Calculations on USiS in P4/nmm with PBEsol yield a cell volume per atom of 18.0 Å³/atom. In the lab, it shows a volume of 19.59 Å³/atom (diffraction).

Calculations on Cu$_{2}$Se$_{2}$Sr in P$\bar{3}$m1, #164 with r2SCAN yield an electron effective mass of 0.13 m₀.

With HSE06, we obtain for a two-dimensional crystal of ordered SnSe$_{0.5}$Te$_{0.5}$ a cell parameter a of 4.345 Å, a lattice parameter b of 4.649 Å, an avg. NN distance r$_{NN}$ of 2.780 Å, an out-of-plane distance between the outermost atoms of 2.865 Å, a shortest Te–neighbor distance in the first coordination shell of 2.903 Å and a distance from Te to its farthest first-shell neighbor of 3.353 Å.

Calculations on FeNiPt$_{6}$ in P4/mmm, #123 with MACE-MPA-0 (machine-learned potential) yield an enthalpy of formation of -0.14 eV atom⁻¹.